Calculated properties

## w-BN (P63mc)
GLLB-SC results
computed smallest direct gap: 10.87 eV
experiment: BN (hexagonal (h-BN), P63/mmc): smallest direct gap = 6.45 eV (film, doped, 300 K, photocurrent excitation spectroscopy)

## PAsO4 (Pnma)
DFT-LDA results
computed band gap: 4.51 eV

## MnCoPdNi(110) surface (Pmm2), 8.5 Å thick layer
WC results
net magnetic moment: 1.60 μB per atom

## InGaSSe (R3m)
PBEsol+D3(BJ) results
mean electron effective mass: 0.10 electron masses

## Ge9Si (R3m), substitutional In impurity at the Ge site (site 4 of 9), 1 of 36 replaced
PET-MAD-S 1.6 (machine-learned potential) results
substitution energy: 0.56 eV

## delta-TiN(110) surface, 9.0 Å thick layer
GGA-PBE results
density of states within about 0.2 eV of the Fermi level: 0.405 states/eV per atom

## Na2AgAl3O6 (C2/m)
r²SCAN+D4 results
remark: doubtful: the cell and its end members may not have kept one structure
energy of mixing from NaAlO2 and AgAlO2 in the R-3m structure: 36.52 meV/atom

## LuZrAu4(100) surface (C2/m), 8.9 Å thick layer
GGA-PBE results
surface energy: 1.34 J/m²

## CsAlO2 (I4_1/amd), substitutional Hg impurity at the Al site, -1% (001) epitaxial strain, dopant fraction 1/8
GGA-PBEsol results
mean distance from the doped site to its 4 nearest neighbours: 2.173 Å
change in volume per atom: 3.290 %

## MnZn(110) surface (Pm-3m), 4.2 Å thick layer
DFT-LDA results
density of states within about 0.2 eV of the Fermi level: 1.456 states/eV per atom
spin polarisation near the Fermi level: -67.24 %
largest spin moment on one atom: 2.954 μB

## SnPt3S2Se6 (P3m1)
r²SCAN+D3(BJ) results
lattice constant a: 3.708 Å
lattice constant c: 21.79 Å

## sudburyite (PdSb) (P6_3/mmc), (10-10) slab, 7.0 Å thick layer
GGA-PBE results
work function: 4.59 eV

## WMoN2(11-20) surface (P3m1), 7.3 Å thick layer
r²SCAN+rVV10 results
density of states within about 0.2 eV of the Fermi level: 0.423 states/eV per atom

## Y3ThN4 (Pm-3m)
r²SCAN results
density: 7.472 g/cm³
mean distance to the nearest neighbour: 2.489 Å
lattice constant a: 4.977 Å
mean distance from Th to its 6 nearest neighbours: 2.489 Å
mean distance from Y to its 6 nearest neighbours: 2.489 Å

## MgAg (R-3m)
GGA-PBE results
lattice constant a: 4.710 Å
lattice constant c: 5.781 Å
density: 5.928 g/cm³
mean distance to the nearest neighbour: 2.885 Å
mean distance from Mg to its 8 nearest neighbours: 2.886 Å
experiment: MgAg (beta', Pm-3m): density = 6.07 g/cm³ (single crystal, 200 K)

## zinc-blende GaP(110) surface (F-43m), 5.8 Å thick layer
GGA-PBE results
ionization potential: 5.41 eV
experiment: ionisation energy = 5.98 eV (single crystal, (110) face, 1x1 surface)

## Si2GeO6 (C222)
PBE+D3 results
remark: doubtful: the cell and its end members may not have kept one structure
energy of mixing from SiO2 and GeO2 in the P6222 structure: 3.108 meV/atom

## NaCl-type LiH(001) surface, 10.1 Å thick layer
revPBE results
computed band gap: 2.51 eV

## GaAl3As2SbP (Pm), substitutional Zn impurity at the Ga site, 1 of 4 replaced
LAK results
computed widest gap near the Fermi level: 0.745 eV
computed gap between filled and empty levels: 0.000 eV

## B2 CoTi (Pm-3m), (110) surface, 4.2 Å film
r²SCAN results
remark: doubtful: it includes the strain energy of another functional's geometry
surface energy: 2.20 J/m²

## PVO4(100) surface (I-4), 7.9 Å thick layer
GGA-PBE results
largest spin moment on one atom: 1.396 μB

## Pb3Se2Te(010) surface (C2/m), 20.2 Å thick layer
PW91 results
remark: doubtful: it includes the strain energy of another functional's geometry
surface energy: 0.32 J/m²

## InAlSb2(11-20) surface (R3m), 9.0 Å thick layer
GGA-PBE results
computed band gap: 0.82 eV

## GaAlS3 (P-1), neutral S interstitial, cell size N_atoms = 30
r²SCANh results
computed widest gap near the Fermi level: 1.686 eV
computed gap between filled and empty levels: 1.686 eV

## BiSi2NbO8(100) surface (I-4m2), 6.8 Å thick layer
GGA-PBE results
remark: doubtful: it includes the strain energy of another functional's geometry
surface energy: 0.39 J/m²

## scheelite ZrGeO4(001) surface, 7.9 Å thick layer
HSE06@PBE results
computed band gap: 5.79 eV

## ZnAuGe2(010) surface (Pmn2_1), 13.0 Å thick layer
GGA-PBEsol results
work function: 4.37 eV

## Ge2SbAuTe5 (P3m1), substitutional Pb impurity at the Sb site, 1 of 4 replaced
rev-vdW-DF2 results
substitution energy: -0.43 eV

## Sb2Se3 (Pnma), sheet, 1 layer
PBEsol+D3(BJ) results
ionization potential: 5.21 eV
experiment: Sb2Se3 (orthorhombic, Pbnm setting, Pnma): ionisation energy = 5.13 eV ((100) face, XPS valence band edge and secondary electron cut-off)

## GeSi7 (Pm), substitutional Sn impurity at the Ge site, 1 of 4 replaced
GGA-PBE results
remark: doubtful: it includes the strain energy of another functional's geometry
substitution energy: 0.49 eV

## HfTiC2 (R-3m), neutral Ti-on-Hf antisite, cell size N_atoms = 28
r²SCAN results
mean outward shift of the defect site's first shell of neighbours: -0.044 Å
largest shift of a host atom: 0.045 Å

## SnGeTe2(010) surface (Cm), 6.5 Å thick layer
GGA-PBEsol results
ionization potential: 4.52 eV